Simulation summary

At the DFT-PBEsol level, ordered Ge<sub>0.75</sub>Si<sub>0.25</sub> (space group P-6m2, #187) (-1% uniaxial strain along [0001]) shows a volume per atom of 22.0 Å³ per atom. At the WC level, the Fe-Pt-Ni compound FePtNi<sub>2</sub> (space group Pmmm, #47) (+1.6% biaxial strain in the (001) plane) shows a D(E) averaged from about 0.2 eV below to about 0.2 eV above E<sub>F</sub> of 1.138 states/eV per atom, a ⟨v<sub>F</sub>⟩ of 2.541 10⁵ m/s, a spin polarization near E<sub>F</sub> of -58.04 % and a maximum atom-resolved spin moment of 2.814 μ_B. According to DFT-r2SCAN, the Cr-Ni compound CrNi<sub>4</sub> (space group I4/m, #87) has a D(E) averaged from about 0.2 eV below to about 0.2 eV above E<sub>F</sub> of 1.167 states/eV per atom. At the Stillinger-Weber (force field) level, CdHgZnS<sub>3</sub> (cadmium mercury zinc sulfide) (space group Imm2, #44) shows a volume per atom of 23.1 Å³ per atom. At the DFT-r2SCAN level, Hf<sub>2</sub>ZrTiO<sub>8</sub> (hafnium zirconium titanium oxide) (space group P-42m, #111) (-2.4% biaxial strain in the (001) plane) shows a volume per atom of 10.4 Å³ per atom. At the AM05 level, MnCoAgGe (manganese cobalt silver germanide) (space group F-43m, #216) shows a D(E) averaged from about 0.2 eV below to about 0.2 eV above E<sub>F</sub> of 0.815 states/eV per atom, a ⟨v<sub>F</sub>⟩ of 3.456 10⁵ m/s, a spin polarization near E<sub>F</sub> of -27.97 % and a maximum atom-resolved spin moment of 3.388 μ_B. According to optB86b-vdW, CoMnCTe (space group Pmn2<sub>1</sub>, #31) has a D(E) averaged from about 0.2 eV below to about 0.2 eV above E<sub>F</sub> of 0.560 states/eV per atom, a spin polarization near E<sub>F</sub> of -10.23 % and a maximum atom-resolved spin moment of 2.261 μ_B. According to DFT-PBEsol, ordered MoAs<sub>0.5</sub>P<sub>0.5</sub> (space group P-6m2, #187) has a D(E) averaged from about 0.2 eV below to about 0.2 eV above E<sub>F</sub> of 0.427 states/eV per atom, a ⟨v<sub>F</sub>⟩ of 5.774 10⁵ m/s, a G<sub>H</sub> of 128.7 GPa, a VRH-averaged elastic modulus E of 323.0 GPa, an elastic stiffness c11 of 325.8 GPa and an elastic stiffness c12 of 125.3 GPa. At the optB88-vdW level, KScCd<sub>2</sub>F<sub>8</sub> (potassium scandium cadmium fluoride) (space group Cm, #8) (on the lattice of KScZn2F8) shows a theoretical lowest direct bandgap of 3.865 eV. At the DFT-PBEsol level, the hafnium vanadium aluminum silicide Hf3VAlSi3 (space group Pm) shows a heat of formation of -0.65 eV per atom. According to PET-OMat-S (machine-learned potential), PbTe (space group Fm-3m) (at 4 GPa) has an incompressibility of 51 GPa. Experimentally, PbTe (cubic, Fm-3m) at ambient pressure has a bulk modulus of 41 GPa (293 K, polycrystal average from single-crystal data). According to DFT-PBE, Ta<sub>6</sub>C<sub>2</sub>N (space group P312, #149) has a D(E) averaged from about 0.2 eV below to about 0.2 eV above E<sub>F</sub> of 0.315 states/eV per atom. At the PBE+D3(BJ) level, Sb2STe2 (space group R3m) (at 3 GPa) (remark: without LO-TO splitting) shows a highest Γ-point phonon frequency of 218 cm⁻¹. At the DFT-PBE level, Pb<sub>2</sub>SnTiO<sub>6</sub> (lead tin titanium oxide) (space group Amm2, #38) (-1% biaxial strain in the (001) plane) shows a theoretical E<sub>gap</sub> of 2.21 eV. According to DFT-PBE, HfZrGe<sub>2</sub>O<sub>8</sub> (space group Pmmm, #47) has a lattice constant a of 3.092 Å, a lattice constant b of 6.668 Å, a c lattice constant of 6.716 Å, a crystal density of 6.512 g/cm^3 and a mean nearest-neighbor separation of 1.989 Å. According to PET-OMat-S+D3(BJ) (machine-learned potential), NbOCl<sub>3</sub> (niobium oxide trichloride) (space group P-42<sub>1</sub>m, #113) (+1.2% uniaxial strain along [100]) has a volume per atom of 23.5 Å³ per atom. Measurements on unstrained NbOCl3 (P-421m) find a volume of 23.43 Å³/atom (diffraction). According to DFT-PBEsol, CrF3 (space group R-3c) (no spin) has a lattice constant a of 5.013 Å, a c lattice constant of 13.05 Å, a crystal density of 3.824 g/cm^3 and a mean nearest-neighbor separation of 1.878 Å. Experimentally, CrF3 (R-3c) has a = 4.986, c = 13.214 Å (time-of-flight neutron powder diffraction) and a density of 3.78 g/cm³. At the DFT-PBEsol level, GeSb<sub>2</sub>S<sub>4</sub> (space group I-4m2, #119) shows a lattice constant a of 5.417 Å, a c lattice constant of 10.71 Å, a crystal density of 4.698 g/cm^3 and a mean nearest-neighbor separation of 2.681 Å. According to mBJ, NaLiTaNbO6 (space group R3) has a theoretical lowest direct bandgap of 4.208 eV. According to DFT-PBEsol, InAlO<sub>3</sub> (indium aluminum oxide) (space group Cm, #8) has a theoretical lowest direct bandgap of 1.949 eV. According to DFT-PBE, AuInS<sub>2</sub> (gold indium sulfide) (space group C2/m, #12) has a D(E) averaged from about 0.2 eV below to about 0.2 eV above E<sub>F</sub> of 0.292 states/eV per atom and a ⟨v<sub>F</sub>⟩ of 5.114 10⁵ m/s. According to DFT-PBE, the Gd-Fe-Ga compound GdFeGa<sub>2</sub> (space group Cmmm, #65) has a net magnetic moment μ of 2.20 μB/atom. At the MACE-MPA-0 (machine-learned potential) level, SnCdO2 (space group Amm2) (remark: doubtful: it includes the strain energy of another functional's geometry) shows a heat of formation of -1.22 eV per atom. At the MACE-MPA-0 (machine-learned potential) level, monoclinic SrHfNi4Si4 (space group No. 12) (-3% biaxial strain parallel to (010)) shows a strain energy E<sub>s</sub> of 20.48 meV/atom and a mean in-plane stress σ<sub>∥</sub> (positive = tensile) of -7.736 GPa. At the r2SCAN+rVV10 level, Cu<sub>2</sub>WS<sub>2</sub>Se<sub>2</sub> (space group Fmm2, #42) shows a theoretical lowest direct bandgap of 1.476 eV. According to DFT-PBEsol, Sr<sub>2</sub>SnS<sub>4</sub> (strontium tin sulfide) (space group Ama2, #40) (+1.2% biaxial strain in the (010) plane) has a m<sub>e</sub>* of 0.39 m_0. At the DFT-PBE level, Cd2SnMgO4 (space group Pmm2) shows a heat of formation of -1.41 eV per atom. According to DFT-r2SCAN, LiBiGe<sub>2</sub>O<sub>6</sub> (space group P4/mmm, #123) (at 9 GPa) has a volume per atom of 10.1 Å³ per atom. According to DFT-r2SCAN, orthorhombic YBa<sub>2</sub>Cu<sub>3</sub>O<sub>7</sub> (+0.5% biaxial strain in the (001) plane) has a theoretical E<sub>gap</sub> of 0.00 eV. According to DFT-PBE, W<sub>2</sub>MoO<sub>9</sub> (tungsten molybdenum oxide) (space group Cmmm, #65) (-1.6% uniaxial strain along [001]) has a maximum distance from Mo to its first-shell neighbors of 1.914 Å and a mean strain normal to the load axis of 0.117 %. According to LAK, BiSbSe3 (space group R3m) has a theoretical lowest direct bandgap of 0.397 eV. According to MACE-MPA-0 (machine-learned potential), TaSi7C8 (space group R3m) has a lowest zone-centre optic mode frequency (negative when imaginary) of 62.09 cm⁻¹.